| Formula | Space group | Case | observed | Functional | Remark | Calculated energy gap [eV] |
|---|---|---|---|---|---|---|
| PtCu2Al3 | Fmm2 | at 1.5 GPa | - | optB88-vdW | - | 0.00 |
| alpha-ZrSi | Pnma | +1.5% biaxial strain in the (010) plane, other dimensions held | unstrained ZrSi (B27, Pnma): band gap = 0 eV (metallic, no gap) | optB88-vdW | - | 0.00 |
| PbMgSSe | R3m | P = 4 GPa | - | HSE06@PBE | doubtful: the step to a band edge, which was taken from another method's bands, may not hold here | 2.26 |
| WTeMo2O12 | Cm | - | - | GLLB-SC | - | 2.22 |
| Al₂InGaTeSe₃ | - | sheet, strained +2% along both in-plane axes | - | LDA | - | 1.68 |
| rock-salt RbBr | Fm-3m | - | band gap = 7.7 eV (single crystal) | PW91+SOC | - | 4.14 |
| HfTiGe₂O₈ | Pm | uniaxial strain ∥ [010]: +0.8% | - | GLLB-SC | - | 5.92 |
| CdZnO₂ | P3m1 | uniaxial strain ∥ [0001]: -2% | - | PBE | doubtful: so small a gap may close between the k-points | 0.06 |
| 2H-tungsten diselenide | - | (0001) plane strained biaxially by +1.6% | unstrained WSe2 (layer-type, P63/mmc): band gap = 1.2 eV | GW (G0W0 from PBE) | - | 1.14 |
| bulk Janus 3R-MoSSe | - | - | MoSSe (P3m1): optical gap = 1.68 eV (film, 1 layer, photoluminescence) | PBE | - | 0.66 |
| In₄Ga₂P₃Sb₃ | Cm | (001) plane strained biaxially by -0.8% | - | PBEsol0 | - | 1.14 |
| aluminum antimonide | F-43m | uniaxial strain ∥ [111]: -1% | unstrained AlSb (zincblende, F-43m): band gap = 1.6 eV (0 K) | r2SCAN | doubtful: the k-points may have missed a band edge, or a crossing of bands | 1.43 |
| Sc4AlN5 | I4/mmm | at 2.5 GPa | - | r2SCAN | - | 0.41 |
| InGaS₂ | - | sheet, uniaxially strained in-plane by +1.5%, normal to a shortest lattice vector | - | LDA | - | 1.70 |
| zinc-blende InP | F-43m | - | band gap = 1.3 eV (p-type) | r2SCAN | - | 1.04 |
| BiSbSeTe₂ | C2/m | (100) plane strained biaxially by -0.8% | - | GLLB-SC | - | 0.48 |